Simulation summary

When orthorhombic barium disilicide [Pnma] (-0.75% biaxial strain in the (010) plane) is calculated with HSE06, the calculated minimum direct band gap is 1.425 eV. Experimentally, BaSi2 (Pnma) has a smallest direct gap of 1.39 eV (film, 500 nm, 295 K, direct absorption edge from photocurrent spectrum).

When tetragonal Ir₂LuTi₂ [I4/mmm] is calculated with PBEsol (remark: without LO-TO splitting), the highest phonon wavenumber at q = 0 (without LO–TO splitting) is 314 1/cm.

We ran PBEsol on TiSi3O8 [P2/m] and found that its atomic volume is 8.5 Å3/atom.

When CsMnFeO6 [P-31m] is calculated with PBEsol (remark: not the ground state; doubtful), the atomic volume is 14.9 Å3/atom.